Computed values

Task: estimate the GGA-PBE result for orthorhombic YNiSi (Pnma).
Answer: cell length a 6.869 angstrom, lattice parameter b 4.160 angstrom and c-axis length 7.158 angstrom
In experiments on YNiSi (Pnma), a = 6.865, b = 4.154, c = 7.201 Å (Guinier powder X-ray diffraction, on the paper's own axes).

Q: What does PBE+D3(BJ) give for trigonal W2MoReS8 (P3m1) (+0.8% (11-20) biaxial strain)?
A: The cell length a is 3.166 angstrom, the c-axis length is 24.24 angstrom, the density ρ is 7.188 g cm⁻³, the mean nearest-neighbor separation is 2.403 angstrom, the minimum distance from Re to its nearest neighbors is 2.392 angstrom and the distance from Re to its farthest first-shell neighbor is 2.400 angstrom.

Q: What does GGA-PBE give for hexagonal Nb3Co3GeSi2 (P-62m)?
A: The cell length a is 6.247 angstrom and the c-axis length is 3.689 angstrom.

Task: estimate the GGA-PBE result for orthorhombic ordered Sn0.125Si0.375Ge0.5 (Amm2) (-2% (010) biaxial strain).
Answer: cell length a 3.983 angstrom, lattice parameter b 8.232 angstrom, c-axis length 11.29 angstrom, density ρ 4.429 g cm⁻³, mean nearest-neighbor separation 2.432 angstrom and minimum distance from Ge to its nearest neighbors 2.393 angstrom

Task: estimate the GGA-PBEsol result for Sr2RuNbO6 (I4/m).
Answer: cell length a 5.576 angstrom, c-axis length 7.949 angstrom, density ρ 6.252 g cm⁻³ and mean nearest-neighbor separation 2.111 angstrom

Task: estimate the GGA-PBEsol result for SrMgSe2 (R-3m) (+0.75% biaxial strain in the (0001) plane).
Answer: cell length a 4.156 angstrom, c-axis length 20.05 angstrom, density ρ 4.482 g cm⁻³, mean nearest-neighbor separation 2.867 angstrom, minimum distance from Sr to its nearest neighbors 3.054 angstrom and distance from Sr to its farthest first-shell neighbor 3.054 angstrom

Task: estimate the GGA-PBEsol result for MgZnCd2F8 (Immm).
Answer: cell length a 6.549 angstrom, lattice parameter b 6.962 angstrom, c-axis length 6.989 angstrom, density ρ 4.862 g cm⁻³ and mean nearest-neighbor separation 2.040 angstrom

Q: What does GGA-PBEsol give for monoclinic Zn2Hg2Se3Te (Pm) (external pressure of 4 GPa)?
A: The cell length a is 6.903 angstrom, the lattice parameter b is 4.103 angstrom, the c-axis length is 7.079 angstrom, the density ρ is 7.425 g cm⁻³, the mean nearest-neighbor separation is 2.482 angstrom and the minimum distance from Te to its nearest neighbors is 2.565 angstrom.

Q: What does PBE+D3(BJ) give for monoclinic ordered HfS1.2Se0.8 (Cm) (-2% (001) biaxial strain)?
A: The cell length a is 30.89 angstrom, the lattice parameter b is 3.577 angstrom, the c-axis length is 5.971 angstrom, the density ρ is 7.051 g cm⁻³, the mean nearest-neighbor separation is 2.552 angstrom and the minimum distance from Hf to its nearest neighbors is 2.515 angstrom.

Task: estimate the GGA-PBE result for LuInGaAlO6 (Cm) (+2.4% uniaxial strain along [010]).
Answer: cell length a 12.00 angstrom, lattice parameter b 3.340 angstrom, c-axis length 6.058 angstrom, density ρ 6.650 g cm⁻³, mean nearest-neighbor separation 1.940 angstrom and minimum distance from Lu to its nearest neighbors 2.210 angstrom

Q: What does GGA-PBE give for MnFeNi6 (P4/mmm) (-1.2% biaxial strain in the (001) plane)?
A: The cell length a is 4.966 angstrom, the c-axis length is 3.608 angstrom, the density ρ is 8.639 g cm⁻³, the mean nearest-neighbor separation is 2.472 angstrom, the minimum distance from Ni to its nearest neighbors is 2.461 angstrom and the distance from Ni to its farthest first-shell neighbor is 2.528 angstrom.

Q: What does GGA-PBEsol give for trigonal Al2ScN3 (P3m1)?
A: The cell length a is 3.235 angstrom, the c-axis length is 15.42 angstrom, the density ρ is 3.349 g cm⁻³, the mean nearest-neighbor separation is 1.921 angstrom, the minimum distance from N to its nearest neighbors is 1.884 angstrom and the distance from N to its farthest first-shell neighbor is 2.143 angstrom.